{"formula": "GeSi3O8", "sg": "C2", "case": "-1.2% uniaxial strain along [010]", "xc": "AM05", "atomic volume [A^3/atom]": 13.5}
{"formula": "ordered Ge0.5Si0.5O2", "sg": "#65", "xc": "rSCAN", "remark": "doubtful: it includes the strain energy of another functional's geometry", "E_f [eV per atom]": -2.39}
{"formula": "cubic KTaO3", "case": "+1.5% uniaxial strain along [110]", "measured": "unstrained KTaO3 (Pm-3m): smallest direct gap = 4.35 eV (single crystal, spectroscopic ellipsometry)", "xc": "GW (G0W0 from PBE)", "calculated Eg^dir [eV]": 4.008}
{"formula": "CoNi2Pt", "sg": "#10", "xc": "SevenNet-l3i5 (machine-learned potential)", "remark": "without LO-TO splitting", "highest-frequency Γ mode without LO–TO splitting [1/cm]": 291}